{"formula": "TlBi2O4Br", "sg": "No. 125", "xc": "HSE06", "computed direct gap Eg^dir [eV]": 2.69}
{"formula": "BaPa2O6", "sg": "P-3m1", "xc": "r2SCANh", "computed direct gap Eg^dir [eV]": 4.67, "density [g/cm^3]": 8.70, "E_compound − E_competing phases [meV/atom]": -22}
{"formula": "CaMgP2S6", "sg": "P312", "xc": "PBE", "computed direct gap Eg^dir [eV]": 2.70}
{"formula": "NaInSi2O6 clinopyroxene", "xc": "PBE", "computed direct gap Eg^dir [eV]": 3.58}
{"formula": "Ca2Si", "sg": "Fm-3m", "xc": "HSE06+D3", "computed direct gap Eg^dir [eV]": 0.99, "density [g/cm^3]": 2.05, "lab value": "Ca2Si (Pnma): band gap 0.9 eV (298 K, from conductivity slope or optical absorption edge, not stated which), density 2.12 g/cm³ (X-ray density)"}
{"formula": "CsI3", "sg": "Pnma", "xc": "HSE06", "computed direct gap Eg^dir [eV]": 2.77, "lab value": "band gap 1.79 eV (single crystal)"}
{"formula": "Li3NO4", "sg": "No. 31", "xc": "HSE06", "computed direct gap Eg^dir [eV]": 7.68}
{"formula": "CsSrCl3", "sg": "No. 63", "xc": "HSE06", "computed direct gap Eg^dir [eV]": 6.80}
{"formula": "AgNiF3", "sg": "No. 62", "xc": "PBE", "computed direct gap Eg^dir [eV]": 1.27}
{"formula": "AgAuIn2Se4", "sg": "Pc", "xc": "HSE06", "computed direct gap Eg^dir [eV]": 1.79}
{"formula": "half-Heusler VRuSb", "sg": "No. 216", "xc": "HSE06", "computed direct gap Eg^dir [eV]": 1.74}
{"formula": "CsPb2ScO6", "sg": "No. 162", "xc": "HSE06", "computed direct gap Eg^dir [eV]": 3.12}
{"formula": "CsAu3S2", "sg": "No. 166", "xc": "r2SCAN", "computed direct gap Eg^dir [eV]": 2.12, "computed Eg (with SOC) [eV]": 1.92}
{"formula": "BaBiO2Cl", "sg": "P4/mmm", "xc": "HSE06", "computed direct gap Eg^dir [eV]": 3.18, "lab value": "BaBiO2Cl (Cmcm): band gap 3.71 eV (powder, UV-vis diffuse reflectance)"}
{"formula": "tetragonal SrC2", "xc": "HSE06", "computed direct gap Eg^dir [eV]": 3.80}
{"formula": "GaAlTe3", "sg": "No. 54", "xc": "HSE06", "computed direct gap Eg^dir [eV]": 1.97}